Calculated properties

At the DFT-PBEsol level, HfNbN2 (space group P-6m2) ([11-20] axis strained uniaxially by +2%) shows a lowest Γ-point phonon frequency excluding acoustic modes (imaginary reported as negative) of 132.8 cm⁻¹.

According to DFT (LDA), W4SeTe7 (space group Pm) (remark: doubtful) has a harmonic average of the effective mass of holes over crystal directions of 1.314 m0.

At the DFT-PBEsol level, BaCoFeAs2 (space group I-4m2) shows a theoretical density of 7.048 g/cm³, a ⟨dNN⟩ of 2.504 Å, a lattice parameter along the a axis of 3.860 Å, a length of lattice vector c of 12.71 Å and an average distance from the Fe site to its 4 nearest neighbors of 2.294 Å.

According to DFT-PBEsol, MgInAlO4 (space group R3m) (uniaxial strain ∥ [0001]: +2.4%, transverse dimensions constant) has a calculated direct gap Eg,dir of 2.632 eV.

At the DFT-PBEsol level, YSc2Ga2N5 (space group R-3m) shows an E_f of -1.22 eV atom⁻¹.

At the DFT-PBE level, Ru3Ir (space group Pmm2) (+3% biaxial strain in the (001) plane) shows a distance from Ir to its farthest first-shell neighbor of 2.810 Å and a strain perpendicular to the (001) plane of -1.743 %.

At the DFT-PBE level, Cd6HgTe7 (space group R3m) shows an E_f of -0.42 eV atom⁻¹.

At the DFT (r2SCAN) level, scandium aluminate (ScAlO3) (space group R32) (remark: doubtful) shows a harmonic average of the effective mass of holes over crystal directions of 1.759 m0.

According to PET-OMAD-S (machine-learned potential), Sc3InN4 (space group Pm-3m) has an E_f of -1.48 eV atom⁻¹.

According to vdW-DF2, In2SbBi (space group P4mm) (at 6 GPa) has a lowest Γ-point phonon frequency excluding acoustic modes (imaginary reported as negative) of 33.31 cm⁻¹.

At the DFT-PBE level, Zr3TiO8 (space group I-42m) shows a volume of 11.3 Å³/atom.

At the DFT-PBE level, lanthanum disilicide (LaSi2) (space group P4332) shows a volume of 22.3 Å³/atom.

According to DFT (LDA), an ultrathin sheet of VSnSe4 (in the TaSnSe4 lattice) has a near-Fermi-level density of states (DOS, window half-width ≈ 0.2 eV) of 0.510 states/eV per atom.

At the DFT-PBE level, LuSiGeNbO8 (space group I-4m2) (at 8 GPa) shows a volume change of -3.785 %.

At the DFT-PBEsol level, PdZnAl6 (space group Pmmm) ([100] axis strained uniaxially by -2%) shows a near-Fermi-level density of states (DOS, window half-width ≈ 0.2 eV) of 0.330 states/eV per atom, a strain energy of 1.275 meV per atom and a uniaxial stress σ (positive in tension) of -1.508 GPa.

In experiments on WSe2 (P63/mmc), the volume is 20.26 Å³/atom (diffraction). According to rev-vdW-DF2, 2H-tungsten diselenide has a volume of 20.6 Å³/atom.

According to DFT (r2SCAN), lead (Pb) (space group Im-3m) has a near-Fermi-level density of states (DOS, window half-width ≈ 0.2 eV) of 0.577 states/eV per atom and a Fermi-surface average of vF of 13.43 10⁵ m/s.

When MgAg (Pm-3m) at ambient pressure is measured, the volume is 16.85 Å³/atom (diffraction). According to EAM (force field), B2 MgAg (space group Pm-3m) (at 2 GPa) has a volume of 19.2 Å³/atom.

At the rev-vdW-DF2 level, CaInNH2 (space group P-6m2) (at 1 GPa) shows a volume change of -7.221 %.

At the SevenNet-0 (machine-learned potential) level, GdLuO3 (space group P3m1) shows a volume of 13.6 Å³/atom.

According to DFT-PBEsol, K2TaNbO6 (space group P4/mmm) (under biaxial strain of +0.5% in the (110) plane) (remark: without LO-TO splitting) has a highest Γ-point phonon frequency of 799 cm⁻¹.

According to DFT-PBEsol, Ta6AsP5 (space group P-62m) ([0001] axis strained uniaxially by +2%) has a near-Fermi-level density of states (DOS, window half-width ≈ 0.4 eV) of 0.314 states/eV per atom, a strain energy of 5.262 meV per atom and a uniaxial stress σ (positive in tension) of 5.743 GPa.

At the DFT-PBEsol level, Cu2Co2AsSb (space group P4mm) ([110] axis strained uniaxially by +1.5%) shows a calculated energy gap of 0.00 eV.

According to PBE+U, Li2V3O7 (space group Fmmm) has a lattice parameter along the a axis of 5.845 Å, a cell length b of 11.31 Å and a length of lattice vector c of 15.99 Å.